Computed values

Compound; Symmetry; System; Method; Remark; Result; expt.
Fe3PdNi2; #12; -; EAM (force field); -; min. optical phonon freq. at Γ (imag. as negative) 86.32 cm-1; -
HfN; #216; -; DFT-PBEsol; -; "electronic DOS in a window of about ±0.2 eV centered on the Fermi energy 0.319 states/eV per atom; mean Fermi speed 7.473 10⁵ m/s"; -
ordered CuI0.25Cl0.75; #215; -2% biaxial strain in the (111) plane; MACE-MPA-0 (machine-learned potential); -; min. optical phonon freq. at Γ (imag. as negative) 40.09 cm-1; -
In2ScBN4; Cm; -; DFT-PBEsol; -; cell volume per atom 12.5 Å³ per atom; -
SbVN2Cl2; -; two-dimensional crystal, +1.6% biaxial strain in its plane; DFT-PBE; -; vacuum work function 5.75 eV; -
GaB5N4P2; #156; -; DFT (LDA); -; cell volume per atom 10.4 Å³ per atom; -
Ge5C3; #215; -; PW91; -; min. optical phonon freq. at Γ (imag. as negative) 136.7 cm-1; -
ordered Mo0.875W0.125; #229; -2% uniaxial strain along [001]; DFT-PBEsol; doubtful; electronic DOS in a window of about ±0.2 eV centered on the Fermi energy 0.558 states/eV per atom; -
CdZnSSe; #25; at 1.5 GPa; GLLB-SC; -; me* 0.15 m_0; -
Se3Cl2; P21/c; -; optB88-vdW; doubtful; me* 0.83 m_0; -
NbWSe4; -; two-dimensional crystal; DFT (LDA); -; electronic DOS in a window of about ±0.2 eV centered on the Fermi energy 0.580 states/eV per atom; -
MgScLuO4; #107; -; DFT-PBEsol; -; formation energy -3.08 eV/atom; -
Sr2HfTiO6; P4/mmm; at 5 GPa; RPBE; doubtful; hole effective mass (harmonic mean over directions) 1.244 m_0; -
Pd5AlI2; -; two-dimensional crystal, +1.5% uniaxial strain in its plane, at right angles to a shortest lattice vector; DFT-PBE; -; vacuum work function 4.28 eV; -
rock-salt NaBr; -; +2.4% biaxial strain in the (001) plane; r2SCAN+rVV10; without LO-TO splitting; highest phonon wavenumber at q = 0 (without LO–TO splitting) 147 cm-1; NaBr (Fm-3m): highest zone-centre phonon 135 cm⁻¹ (film, far-infrared transmission)
tetragonal WO3; #129; -; DFT-PBEsol; -; "shear modulus (VRH average) 101.1 GPa; Hill-averaged Young's modulus 257.1 GPa; elastic constant C11 352.4 GPa; elastic constant C12 209.1 GPa; elastic constant C13 97.16 GPa"; -
Sb2SeTe2; -; two-dimensional crystal, +1% biaxial strain in its plane; HSE06@PBE; -; ionisation energy 5.33 eV; -
wurtzite BeTe; P63mc; +1.5% uniaxial strain along [11-20]; HSE06@PBE; -; calculated lowest direct bandgap 3.405 eV; unstrained BeTe (zinc blende, F-43m): smallest direct gap 4.1 eV (300 K, optical reflection)
Fe6PtAu; P4/mmm; +1.5% uniaxial strain along [110], other dimensions held; DFT-PBEsol; -; "electronic DOS in a window of about ±0.2 eV centered on the Fermi energy 1.005 states/eV per atom; spin polarization P close to the Fermi level -63.66 %; maximum local spin moment 2.675 μB; elastic strain energy 2.703 meV atom⁻¹; uniaxial stress (tension positive) 4.468 GPa"; -
hcp Mg; #194; +3% biaxial strain in the (10-10) plane, other dimensions held; PET-OMAD-S (machine-learned potential); -; min. optical phonon freq. at Γ (imag. as negative) 115.3 cm-1; -
ordered InSe0.75S0.25; #160; -2.4% biaxial strain in the (0001) plane; WC; doubtful: it includes the strain energy of another functional's geometry; elastic strain energy 4.067 meV atom⁻¹; -
Ba4ZrTiSn2O12; #139; +2% biaxial strain in the (100) plane; DFT-PBEsol; -; "lattice parameter c 16.72 Å; crystallographic density Dx 6.510 g/cm³; mean distance to the closest neighbouring atom 2.212 Å; shortest Ti nearest-neighbour distance 2.004 Å; distance from titanium to the furthest atom in its first coordination sphere 2.023 Å; out-of-plane strain normal to (100) -1.225 %"; -
CaPbTi2S6; #123; -; PET-OMat-S (machine-learned potential); -; min. optical phonon freq. at Γ (imag. as negative) -170.2 cm-1; -
La2MnAlO6; #123; at 4 GPa; DFT-PBE; doubtful; "spin polarization P close to the Fermi level 89.50 %; maximum local spin moment 3.146 μB"; -
AlNbC2; P3m1; -; PET-OMat-S (machine-learned potential); -; min. optical phonon freq. at Γ (imag. as negative) 123.2 cm-1; -
Fe3CoPtNi; #99; +1% biaxial strain in the (001) plane; DFT (r2SCAN); -; "electronic DOS in a window of about ±0.2 eV centered on the Fermi energy 0.579 states/eV per atom; spin polarization P close to the Fermi level -54.35 %; maximum local spin moment 3.109 μB"; -
AgLiClBr; P3m1; +2% biaxial strain in the (10-10) plane; DFT-PBE; -; "lattice parameter c 7.112 Å; crystallographic density Dx 3.568 g/cm³; mean distance to the closest neighbouring atom 2.536 Å; shortest Li nearest-neighbour distance 2.474 Å; distance from lithium to the furthest atom in its first coordination sphere 2.611 Å; out-of-plane strain normal to (10-10) -2.619 %"; -
In2Al2S5O; #5; -1% uniaxial strain along [100]; PET-OMAD-S+D3(BJ) (machine-learned potential); -; cell volume per atom 17.2 Å³ per atom; -
zinc-blende CdTe; -; +1.2% biaxial strain in the (001) plane; DFT-PBE; -; "elastic strain energy 1.041 meV atom⁻¹; average in-plane stress (tensile positive) 0.438 GPa"; -
β-Ag2Te; #14; -; DFT (r2SCAN); -; cell volume per atom 23.1 Å³ per atom; volume 22.61 Å³/atom (diffraction)
W2Mo2Te5SSe2; #8; -1.2% biaxial strain in the (100) plane; rVV10; doubtful; me* 0.52 m_0; -
spinel Ni2GeO4; -; no spin; DFT-PBEsol; -; "lattice constant a 8.192 Å; crystallographic density Dx 6.139 g/cm³; mean distance to the closest neighbouring atom 1.889 Å"; Ni2GeO4 (spinel, Fd-3m): a = 8.22 Å